Computed values

DFT (r2SCAN) predicts that Ti<sub>2</sub>WAl (#225) has a formation enthalpy of -0.27 eV per atom.
r²SCAN+rVV10 predicts that TlHgBr<sub>3</sub> (#123) has a magnetic moment of 0.00 μB/atom.
rev-vdW-DF2 gives Se<sub>5</sub>S (#15) a volumetric mass density of 4.83 g/cm³ and a decomposition energy (negative if stable) of 65 meV per atom.
r²SCAN+rVV10 predicts that Cs<sub>6</sub>K<sub>2</sub>O (#139) has a magnetic moment of 0.12 μB/atom.
DFT (r2SCAN) predicts that lithium thulium oxide (#14) has a total (electronic + ionic) dielectric constant of 14.7.
r²SCAN+rVV10 gives HfGeS (#129) a formation enthalpy of -1.23 eV per atom.
As measured, Sr2GeSe4 (Ama2) has a band gap of 2.0 eV (optical). hybrid DFT (HSE06) predicts that Sr<sub>2</sub>GeSe<sub>4</sub> (#40) has a calculated lowest direct bandgap of 2.75 eV.
DFT (r2SCAN) gives BaPbF<sub>4</sub> (#123) a cell volume per atom of 18.5 Å³/atom.
r²SCAN+rVV10 predicts that K<sub>2</sub>NiTe (#63) has a volumetric mass density of 3.72 g/cm³, a decomposition energy (negative if stable) of 441 meV per atom and an energy of cohesion of 2.78 eV per atom.
DFT (r2SCAN) predicts that LiSc<sub>2</sub>O<sub>3</sub> (#65) has a lowest principal plasma energy of 4.24 eV, a solar absorptance of a flat surface of 40 %, a −Re(ε)/Im(ε) at a wavelength of 633 nm of 1.58, a reflectivity at 633 nm of 56 %, a visible light transmittance of a film 10 nm thick of 89 % and a reflectance difference between polarizations at 633 nm of 59 points.
linear response in PBEsol gives Li<sub>2</sub>AgPb (#216) an electron-phonon coupling parameter λ<sub>el</sub>-ph of 0.45.
DFT (r2SCAN) gives GaHf2GeTe2 (P-4m2) a cell volume per atom of 21.3 Å³/atom.